Computed values

We ran r²SCAN on LaYAl₂O₆ (Imm2, No. 44) and found that its volume is 11 Å³/atom.

We ran PBEsol on In₄GaN₅ (I-4, No. 82) and found that its volume is 15 Å³/atom.

We ran r²SCAN on HgMg₇S₆Se₂ (P3m1, No. 156) and found that its volume is 24 Å³/atom.

We ran WC on MgHgZn₃S₅ (Imm2, No. 44) and found that its volume is 21 Å³/atom.

We ran r²SCAN on Sr₂NF (Fd-3m, No. 227) and found that its volume is 19 Å³/atom.

We ran PBEsol on Co₂Ag₃Al₂ (C2/m, No. 12) (-0.8% biaxial strain parallel to (001)) and found that its volume is 14 Å³/atom.

When beta-ZrSi (Cmcm) (-2% uniaxial strain along [001]) is calculated with r2SCAN+D3(BJ), the volume is 17 Å³/atom. In the lab, unstrained ZrSi (Cmcm) shows a volume of 17.49 Å³/atom (diffraction).

When Ba2Zn2Sn (C2/c) is calculated with PBEsol, the volume is 29 Å³/atom.

We ran BEEF-vdW on CaInSeS (R3m) and found that its volume is 26 Å³/atom.

When Nb₃VAs₄Te₄ (C2, No. 5) (P = 6 GPa) is calculated with r²SCAN, the volume is 20 Å³/atom.

We ran r²SCAN on K₅AuAs₂ (R-3m, No. 166) and found that its volume is 32 Å³/atom. In experiments on K5AuAs2 (P63/mmc), the volume is 34.15 Å³/atom (diffraction).

We ran SevenNet-0 (machine-learned potential) on SrPbO₃ (I4/mcm, No. 140) and found that its volume is 15 Å³/atom. Experiment gives SrPbO3 (Pnma) a volume of 14.54 Å³/atom (diffraction).

We ran r2SCAN+D3(BJ) on C10H8Cl2F2N2Pt (P-1) (at 0.5 GPa) and found that its volume is 11 Å³/atom. Experiment gives C10H8Cl2F2N2Pt (P-1) at ambient pressure a volume of 11.95 Å³/atom (150 K, diffraction).

When FeCoSi (P6₃/mmc, No. 194) is calculated with rev-vdW-DF2, the volume is 11 Å³/atom.

We ran PET-OMat-S (machine-learned potential) on PtNi3Cu2 (P-3m1) and found that its volume is 12 Å³/atom.

When Ti₂Ag₃ (Cmcm, No. 63) is calculated with PBEsol, the volume is 16 Å³/atom.